Simulation summary

compound	space group	system	functional	remark	result	lab value
SnSi4C3Ge2	No. 44	two-dimensional (2D) nanosheet, thickness 1 layer	rev-vdW-DF2	doubtful	WF 5.00 eV	-
AuCuGa2O4	No. 187	Ni(Cu), 1 of 4 replaced	HSE12s	-	calculated maximum gap around the Fermi energy 1.652 eV; calculated occupied-unoccupied gap 1.652 eV; cell spin magnetic moment 1 μB; maximum local spin moment 0.849 μB	-
o-LuFeO3	-	(100) surface plane, 8.3 Å thick film	DFT-HSE06	-	calculated VBM–CBM gap 2.38 eV	bulk LuFeO3 (orthorhombic perovskite, Pnma): band gap = 2.06 eV (powder, UV-vis absorbance)
FrZnI3	No. 36	-	PET-MAD-S 1.6+D3(BJ) (machine-learned potential)	without LO-TO splitting	highest Γ-point phonon frequency 199 cm^-1	-